Simulation summary

Crystal & Symmetry & Functional & Bulk modulus [GPa] & experiment \\
\hline
titanium tin oxide TiSn$_2$O$_6$ & P4$_2$/mnm, tetragonal & r²SCAN & 217 & - \\
MnOs & Pmma & r²SCAN & 209 & - \\
TiMoN2 & P63/mmc & r²SCAN & 323 & - \\
LiPH$_2$Se$_2$ & C2/m, monoclinic & r²SCAN & 10 & - \\
ScGa3N4 & Cm & r²SCAN & 178 & - \\
barium copper sulfur fluoride & P4/nmm, tetragonal & r²SCAN & 67 & - \\
AgGaS$_2$O$_8$ & C2/m, monoclinic & r2SCAN+rVV10 & 64 & - \\
MnTi2S6 & P-3m1 & r²SCAN & 30 & - \\
thulium chromium fluoride TmCrF$_6$ & Fm-3m, cubic & r2SCAN+U & 103 & - \\
orthorhombic magnesium silicon nitride & - & r2SCAN+rVV10 & 188 & bulk modulus 184 GPa (powder) \\
Mg$_2$SbN$_3$ & C2/m, monoclinic & r²SCAN & 168 & - \\
cubic uranium dioxide & - & r²SCAN & 200 & bulk modulus 210 GPa (angle-dispersive high-pressure XRD) \\
ScTeS & Cmcm, orthorhombic & r2SCAN+rVV10 & 53 & - \\
Mn-Co-Ga compound MnCo$_3$Ga$_2$ & Cmmm, orthorhombic & r²SCAN & 169 & - \\
perovskite samarium manganite & - & r²SCAN & 163 & bulk modulus 149 GPa (orthorhombic perovskite, 300 K, synchrotron powder XRD in diamond anvil cell) \\
CdLi$_2$GeSe$_4$ & I-4, tetragonal & r²SCAN & 35 & - \\
Zr4FeRh & I422 & r²SCAN & 121 & - \\
cadmium zinc telluride CdZnTe$_2$ & I-42d, tetragonal & r²SCAN & 45 & - \\
In$_3$CuP$_2$S$_2$ & P-4m2, tetragonal & r2SCAN+rVV10 & 73 & - \\
cerium zirconium fluoride CeZrF$_7$ & P2$_1$, monoclinic & r2SCAN+rVV10 & 27 & - \\
CdMgSeS & P3m1, trigonal & r2SCAN+rVV10 & 56 & - \\
Sb$_4$Te$_3$ & R-3m, rhombohedral & r2SCAN+rVV10 & 34 & - \\
Mg5SeS4 & I4/mmm & r²SCAN & 76 & - \\
Fe-Co-Al compound Fe$_2$CoAl & Immm, orthorhombic & r²SCAN & 158 & - \\
magnesium orthovanadate & Cmce, orthorhombic & r²SCAN & 120 & - \\
rutile SnO2 & P42/mnm & r²SCAN & 208 & bulk modulus 212.3 GPa (adiabatic) \\
Zr-Ti-Ga compound ZrTi$_2$Ga$_4$ & I4/mmm, tetragonal & r²SCAN & 124 & - \\
sodium copper oxide Na$_4$CuO$_3$ & Cc, monoclinic & r2SCAN+U+rVV10 & 54 & - \\
CoTi4S8 & C2/m & r²SCAN & 64 & - \\
nickel gallium oxide Ni$_2$GaO$_4$ & Fd-3m, cubic & r²SCAN & 215 & - \\
Fe-Pt compound Fe$_{13}$Pt$_3$ & Amm2, orthorhombic & r²SCAN & 192 & - \\
BaNaTeF & P4/nmm, tetragonal & r2SCAN+rVV10 & 37 & - \\